Calculated properties

Cu3BI6 (C2), no spin by HSE06+D3 -> volume 28.2 Å³ per atom
Ce3NbP5 (P63/mcm) by DFT-PBE -> volume 19.5 Å³ per atom
Li4SiO4 (tetralithium silicate) (P-421c, tetragonal) by DFT-HSE06 -> volume 9.8 Å³ per atom
Ba5PtTl2 (Fmmm, orthorhombic) by DFT-r2SCAN -> volume 41.2 Å³ per atom
PrRu2Si2 (I4/mmm, tetragonal) by DFT-PBE -> volume 17.7 Å³ per atom
Al2SiO2N2 (P21/m, monoclinic) by DFT-r2SCAN -> volume 11.0 Å³ per atom
Cu2GaBS4 (I-42m, tetragonal) by DFT-r2SCAN -> volume 16.2 Å³ per atom
Li2AlMoO4 (Pc, monoclinic) by r²SCAN+U -> volume 9.1 Å³ per atom
PbBr2 (plumbous bromide) (P-62m, hexagonal) by DFT-r2SCAN -> volume 29.8 Å³ per atom; vs measured: PbBr2 (Pnma): volume = 30.32 Å³/atom (diffraction)
CaPt3B (P4mm) by DFT-PBE -> volume 16.0 Å³ per atom
pilsenite (Bi4Te3) by DFT-PBE -> volume 35.8 Å³ per atom; vs measured: volume = 34.22 Å³/atom (diffraction)
Sb3O4Cl (P2/c) by DFT-r2SCAN -> volume 18.4 Å³ per atom
Sr2PCl (R-3m, rhombohedral) by DFT-r2SCAN -> volume 30.1 Å³ per atom
hexagonal Rb3Sb (P63/mmc) by HSEsol -> volume 47.3 Å³ per atom
Li3Zn2Sn4 (P63/mmc, hexagonal) by DFT-PBE -> volume 22.3 Å³ per atom; vs measured: volume = 21.82 Å³/atom (293 K, diffraction)
Tl2AgCrF6 (Fm-3m, cubic) by DFT-PBE -> volume 16.9 Å³ per atom
CsThTa2N5 (P4/mmm) by DFT-r2SCAN -> volume 14.7 Å³ per atom
Ca5La2C (P63/mmc, hexagonal) by DFT-PBE -> volume 36.4 Å³ per atom
Na2FeO3 (Cmc21, orthorhombic) by DFT-r2SCAN -> volume 13.6 Å³ per atom
Hf2Fe3P (P63/mmc, hexagonal) by DFT-r2SCAN -> volume 13.8 Å³ per atom
Mn2Cr3S6 (C2/m, monoclinic) by DFT-r2SCAN -> volume 17.6 Å³ per atom
Cs2MgSnPo4 (I-42m) by r²SCAN+rVV10 -> volume 40.9 Å³ per atom
LaAuSn (P63mc, hexagonal) by DFT-PBEsol -> volume 25.2 Å³ per atom
lithium niobate-type magnesium titanium trioxide by r²SCANh -> volume 10.1 Å³ per atom; vs measured: MgTiO3 (R-3): volume = 10.25 Å³/atom (diffraction)
MnGeTe3 (R-3, rhombohedral) by r²SCAN+rVV10 -> volume 28.4 Å³ per atom
Ag3CuF6 (R-3, rhombohedral) by r²SCAN+rVV10 -> volume 12.9 Å³ per atom
LaFeB (P4/nmm, tetragonal) by r²SCAN+rVV10 -> volume 18.3 Å³ per atom
ordered Na0.75Li0.25Cl (Pm-3m, cubic) by DFT-r2SCAN -> volume 20.9 Å³ per atom
RbCoCl3 (rubidium cobalt trichloride) (Pm-3m, cubic) by DFT-r2SCAN -> volume 23.7 Å³ per atom
Cs2Pb2S3 (R32) by DFT-r2SCAN -> volume 42.4 Å³ per atom
HBO2 (metaboric acid) (Pna21, orthorhombic) by r²SCAN+rVV10 -> volume 6.7 Å³ per atom; vs measured: HBO2 (P21/c): volume = 8.79 Å³/atom (183 K, diffraction)
Pa3HfS4 (Pm-3m) by DFT-r2SCAN -> volume 19.9 Å³ per atom